Simulation summary

According to r2SCAN meta-GGA, the bismuth 4f core state in tsumoite (BiTe) (reference: bismuth, in space group 166) has a binding energy EB (EF = 0) of 157.61 eV, a binding energy shift ΔEB of 0.61 eV, an initial-state contribution to the core-level shift of 0.62 eV and a final-state contribution to the core-level shift of -0.01 eV.
At the r2SCAN+rVV10 level, rhombohedral PtS2 [R-3m, rhombohedral] (at 600 kelvin) shows an intragranular κ_lat along the a axis (grain size 100 nm) of 28 W/(m K), a lattice contribution to the thermal conductivity along b within one grain of size 100 nm of 28 W/(m K) and a c-axis lattice thermal conductivity of a single 100 nm grain of 0.48 W/(m K).
According to r2SCAN meta-GGA, monoclinic InScLa2O6 [P2_1/c, monoclinic] has a per-axis rms displacement of La atoms from equilibrium at 298 K of 0.074 Å, a per-axis rms displacement of Sc atoms from equilibrium at 298 K of 0.064 Å, a per-axis rms displacement of In atoms from equilibrium at 298 K of 0.061 Å and a per-axis rms displacement of O atoms from equilibrium at 298 K of 0.087 Å.
According to r2SCAN meta-GGA, hexagonal GaSr6N5 [P6_3/mcm, hexagonal] (at 300 kelvin) has a lattice thermal conductivity (kL) of 3.4 W/(m K), a lattice thermal conductivity κ_pure of isotopically pure material of 3.4 W/(m K), a lattice thermal conductivity at a grain size of 100 nm of 2.5 W/(m K), a phonon thermal diffusivity Dph of 1.9 mm²/s, a heat capacity at constant volume (Cv) of 1.75 MJ/(m³ K) and a heat-capacity-weighted anharmonic linewidth-to-frequency ratio in percent of 2.9.
At the HSE06 hybrid DFT level, triclinic AgP15 [P-1, triclinic] shows a high-frequency dielectric constant ε∞ of 9.12, an optical refractive index of 3.02, a linear birefringence of 0.625, a normal-incidence reflectance below the band gap of 0.253 and a clamped-ion polarisability of 56.6 Å³ per formula unit.
At the r2SCAN meta-GGA level, monoclinic Sr5Ge2N6 [C2/c, monoclinic] (at 300 kelvin) shows a phonon frequency at 50% of cumulative κ_lat (grain size 100 nm) of 104 cm-1 and a phonon frequency at 90% of cumulative κ_lat (grain size 100 nm) of 420 cm-1.
According to r2SCAN and r2SCAN+rVV10, orthorhombic C5H9N2O8Y [C222_1, orthorhombic] has a frequency of the highest polar LO mode of 3481 cm-1.
According to r2SCAN meta-GGA, melilite-type Be2Pr2GeO7 has a cV(298 K) of 0.431 kJ/(kg K).
According to r2SCAN meta-GGA, tetragonal MnCu2AgS4 [I-42m, tetragonal] has a mean force-constant self-term for Ag of 58 N/m, a mean force-constant self-term for Cu of 84 N/m, a mean force-constant self-term for Mn of 182 N/m and a mean force-constant self-term for S of 123 N/m.
According to r2SCAN meta-GGA, Cu2B2Se3S [C2] has a maximum e33 over all directions of 0.16 C m⁻², a maximum longitudinal piezoelectric strain coefficient of 1.0 pC/N, a maximum shear piezoelectric coefficient d of 3.2 pC/N, a magnitude of dh of 0.4 pC/N, an effective g33 along the optimum direction of 11.6 mV m/N and a square of the maximum thickness-mode electromechanical coupling factor of 0.1 %.
According to r2SCAN meta-GGA, trigonal FeLa6Ge2S14 [P3, trigonal] (at 300 kelvin) has a lattice thermal conductivity (kL) of 0.72 W/(m K), a lattice thermal conductivity κ_pure of isotopically pure material of 0.73 W/(m K), a lattice thermal conductivity at a grain size of 100 nm of 0.63 W/(m K), a phonon thermal diffusivity Dph of 0.45 mm²/s, a heat capacity at constant volume (Cv) of 1.61 MJ/(m³ K) and a heat-capacity-weighted anharmonic linewidth-to-frequency ratio in percent of 5.4.
At the r2SCAN meta-GGA level, tetragonal ordered CdSn0.5Si0.5P2 [I-4, tetragonal] shows a C11 of 108 GPa, a C12 of 54.1 GPa, a C13 of 58.9 GPa, a C33 of 98.4 GPa, a C44 of 48.8 GPa and a C66 of 46.2 GPa.
According to r2SCAN meta-GGA, monoclinic Ti3PbO7 [P2_1/m, monoclinic] has a mean force-constant self-term for Pb of 99 N/m, a mean force-constant self-term for Ti of 341 N/m and a mean force-constant self-term for O of 197 N/m.
According to r2SCAN+U, monoclinic Fe3K4F12 [C2/m, monoclinic] has a net magnetic moment μ of 0.32 μB per atom. Experiment gives Fe3K4F12 (R-3m) a net moment of 0.285 μB/atom (at 10 K, by magnetisation and neutron diffraction, on a powder).
According to r2SCAN and HSE06, monoclinic Cu2AsPO7 [Cm, monoclinic] (remark: signs depend on the cell's orientation) has a piezoelectric strain coefficient d31 of 6.7 pC/N, a piezoelectric strain coefficient d32 of 1.9 pC/N, a piezoelectric strain coefficient d33 of -3.7 pC/N and a piezoelectric strain coefficient d35 of -0.7 pC/N.
According to r2SCAN+SOC, positive charge carriers (holes) in rhombohedral Ca2AsI [R-3m, rhombohedral] has a Seebeck coefficient α for a doping density of 1e+18/cm³ at 900 K of 763 μV/K, a Seebeck coefficient α for a doping density of 1e+19/cm³ at 900 K of 565 μV/K, a Seebeck coefficient α for a doping density of 1e+20/cm³ at 900 K of 373 μV/K and a Seebeck coefficient α for a doping density of 1e+21/cm³ at 900 K of 210 μV/K.
At the r2SCAN meta-GGA level, alpha-AlCaBaF7 shows a static dielectric constant κ of 8.4.
At the r2SCAN+rVV10 level, BaZn2Sb2 [Pnma] (at 300 K) shows a frequency ω at which the normalized cumulative κL reaches 50% of 40 cm-1 and a frequency ω at which the normalized cumulative κL reaches 90% of 88 cm-1.
At the r2SCAN meta-GGA level, rhombohedral WBa3O6 [R-3, rhombohedral] shows an αe of 3.21, a polaron binding energy for electrons of 205 meV, an effective mass of the electron polaron of 2.2 m_0 and a mean longitudinal optical phonon energy of 61 meV.
According to r2SCAN meta-GGA, rhombohedral LaAlB2O6 [R-3, rhombohedral] has a cV(298 K) of 0.542 kJ/(kg K).
According to r2SCAN meta-GGA, monoclinic Mg2Ba2As2O [C2/m, monoclinic] has a cV(298 K) of 0.327 kJ/(kg K).
At the r2SCAN+rVV10 level, CsHoZnSe3 [Cmcm] (remark: without LO-TO splitting) shows a highest-frequency Γ mode without LO–TO splitting of 236 cm-1.
According to r2SCAN meta-GGA, orthorhombic MgSrBaSb2 [Cmc2_1, orthorhombic] has a refractive index na (E ∥ a) of 2.984, a nb of 2.937 and an index of refraction for c-polarized light of 2.915.
At the r2SCAN meta-GGA level, wadeite-type SnRb2Si3O9 (at 300 kelvin) shows a cubic anharmonicity of the forces at classical thermal amplitudes as a percentage of the harmonic term of 14, a percentage share of four-phonon interactions in the scattering of heat-conducting phonons of 15 and a percentage of lattice thermal conductivity from wave-like tunnelling of 18.